Calculations on CaYCuSi (#216) with DFT-PBEsol yield a calculated E_gap of 0.00 eV.
Calculations on zinc metatitanate (ZnTiO3) (#36) with DD-RSH-CAM yield a calculated E_gap of 5.31 eV. In experiments on ZnTiO3 (R-3), the band gap is 3.1 eV.
With HSEsol, we obtain for Lu3AlC (#221) (on the lattice of Y3AlC) a calculated E_gap of 0.00 eV.
Calculations on Cs2PdSe2 (Immm) with DFT-r2SCAN yield a calculated E_gap of 1.10 eV.
With DFT-PBEsol, we obtain for Cs4Pt2S2TeSe (#8) (at 6 GPa) a calculated E_gap of 0.95 eV.
With WC, we obtain for Ga3AlN4 (P3m1) a calculated E_gap of 2.26 eV. Experimentally, Al0.25Ga0.75N (alloy) has an optical gap of 4.2 eV (film, nanostructure, 10 K, approximate absorption edge, waveguide layer in GaN quantum dot heterostructure, photoluminescence excitation).
Calculations on tellurium trioxide (TeO3) (#52) with DFT-PBEsol yield a calculated E_gap of 1.42 eV. When TeO3 (VF3-type rhombohedral (phase I, beta-TeO3), R-3c) is measured, the band gap is 3.25 eV (powder).
Calculations on CaAsH (#11) (on the lattice of SrAsH) with DFT-HSE06 yield a calculated E_gap of 1.49 eV.
Calculations on indium(III) selenide (In2Se3) (#8) with r2SCAN+D3(BJ)-ATM yield a calculated E_gap of 0.96 eV. Experiment gives In2Se3 (α) a band gap of 1.35 eV.
Calculations on CaZn2GaSi (I-4m2) (on the lattice of CaZn2AlSi) with DFT-HSE06 yield a calculated E_gap of 0.00 eV.
With HISS+SOC, we obtain for MgSb2 (#33) a calculated E_gap of 1.60 eV.
Calculations on In2B2N3As (#25) with DFT-HSE06 yield a calculated E_gap of 0.00 eV.
With DFT-r2SCAN, we obtain for MoPt3 (Pmmm) a calculated E_gap of 0.00 eV.
Calculations on ScY2AlN4 (#10) with DFT-HSE06 yield a calculated E_gap of 1.25 eV.
Calculations on Sn4PbSeTe4 (#8) with GAM (remark: doubtful: it relaxed to a cell whose proportions differ from the given one's by over 8%) yield a calculated E_gap of 0.68 eV.
Calculations on TiPt8 (#139) with r2SCAN+SOC yield a calculated E_gap of 0.00 eV.